Computed values

AgCdInPo3 (Cm, monoclinic) was studied in r2SCAN+rVV10, where its ΔE for the lowest-energy site swap of two unlike atoms equals 0.07 eV. CdGa4Sb4Se (Imm2, orthorhombic) was studied in HSE06+D3, where its theoretical Eg^dir equals 1.00 eV, its theoretical band-gap energy (incl. SOC) equals 0.83 eV, its mass density equals 5.75 g cm⁻³ and its energy relative to competing phases equals 27 meV per atom. The (10-10) surface of In2Bi (P63/mmc) was studied in r2SCAN+rVV10 (remark: perhaps lowered by a distortion), where its surface energy equals 0.48 J/m². SrZn2As2 (P-3m1, trigonal) was studied in r2SCAN+rVV10, where its mass density equals 5.54 g cm⁻³, its energy relative to competing phases equals -91 meV per atom and its cohesive energy per atom equals 3.10 eV/atom. CaBi4O9 (Cmc21, orthorhombic) (pH: 7) was studied in a Pourbaix diagram (r2SCAN, with tabulated energies of ions and oxides), where its thermodynamic driving force for aqueous decomposition at pH 7 and a potential of 1.23 V equals 0.08 eV/atom, its proportion of atoms other than O and H forming aqueous or gaseous species at 1.23 V and pH 7 equals 20 % and its PBR based on oxygen-containing solid products (pH 7, 1.23 V) equals 0.8. Zn2BeO3 (Imm2) was studied in r2SCAN, where its electron density-of-states effective mass equals 0.31 m_0, its DOS effective mass md* for holes equals 2.30 m_0, its lightest principal electron mass equals 0.32 m_0, its m*e along the heaviest axis equals 0.32 m_0, its magnitude of the exchange splitting of the conduction band edge equals 0.00 eV and its minimum energy spacing between the highest and second-highest valence bands near the band edge equals 0.11 eV. Within HSE06, Ca3TiV12O32 (C2/m, monoclinic) is found to have a formation energy of -2.65 eV/atom. Within G0W0 with spin-orbit coupling, sodalite-type Ca4Al6O12Te is found to have a theoretical E_gap of 5.30 eV. Within r2SCAN+rVV10, interstitial Li in Zn5Te4Se (P3m1) is found to have a relaxation volume of one Li interstitial of 14.8 Å³ and a net cell magnetic moment change ΔM for one added Li atom of 0.00 μB. CaCdO2 (Pnma, orthorhombic) was studied in HSE06, where its theoretical E_gap equals 2.87 eV. When Cd0.5Ca0.5O (alloy, Fm-3m) is measured, the optical gap is 2.83 eV. Within r2SCAN, Co25Ni4 (I-43m, cubic) is found to have a net spin moment of 1.66 μB/atom. Within the study of adsorption in HSE06+D4 (starting from r2SCAN's structures), a (100) slab of Bi2O2(TeO3) (Aem2, orthorhombic) is found to have a HSE06-D4 adsorption energy of OH of 1.99 eV. The (01-12) surface of Ag8InGa7O16 (R-3m) was studied in r2SCAN, where its surface energy equals 0.78 J/m². Within r2SCAN+U, LuVO3 (Pnma) is found to have an OH adsorption free energy of -0.79 eV, an OER overpotential of 1.67 V, a Gibbs free energy change for converting adsorbed OH to adsorbed O of 0.29 eV and an absolute deviation of ΔG_O − ΔG_OH from 1.6 eV of 1.31 eV. Mg2V3O8 (P63mc, hexagonal) was studied in r2SCAN+U (remark: the magnetic order is undecided), where its highest magnetic moment on any atom equals 0.81 μB, its Js equals 0.26 T and its energy advantage of parallel spin alignment over the best alternative arrangement equals 0.0 meV per magnetic atom. Within G₀W₀@r2SCAN, HgGa4Sb4Te (R3m) is found to have a theoretical electronic energy gap Eg in the G0W0 approximation of 0.44 eV. Within r2SCAN, neutral Vac(O) in AlTi2O5 (Cmcm, orthorhombic) is found to have a change in net spin moment caused by a single vacancy of 0.00 μB. Ta3S2 (Aem2, orthorhombic) was studied in r2SCAN, where its volume per atom equals 18.3 Å^3/atom. Measurements on it find a volume of 18.05 Å³/atom (diffraction). MgGa2SnN4 (Pmn21, orthorhombic) was studied in r2SCAN+rVV10, where its volume per atom equals 12.5 Å^3/atom. Within r2SCAN with the RPA's correction, neutral Vac(Po) in strontium polonide (Fm-3m, cubic) is found to have a RPA-corrected E_f(VX) for the most electronegative element X of 4.33 eV. Substitutional vanadium on the Ti site in ordered Hf0.25Ti0.75O2 (P2/c, monoclinic) was studied in the study of a defect in HSE06 (in r2SCAN's lattice), where its EC − ED (HSE06) equals 2.43 eV, its defect acceptor ionization energy EA − EV calculated with HSE06 equals 2.77 eV and its deepest defect energy level above the VBM or below the CBM, whichever is closer (DFT-HSE06) equals 2.06 eV. Mg31Ru32PbP32 (Cm, monoclinic) was studied in r2SCAN, where its volume per atom equals 14.7 Å^3/atom. Within r2SCAN+U, MnGa2F6 (Imma, orthorhombic) is found to have a highest magnetic moment on any atom of 4.24 μB, a Js of 0.00 T and an energy advantage of parallel spin alignment over the best alternative arrangement of -3 meV per magnetic atom. X1-lanthanum oxyorthosilicate was studied in PBEsol ΔSCF, scaled to measurement, where its estimated position of the lowest-energy 4f–5d absorption of trivalent cerium equals 3.52 eV.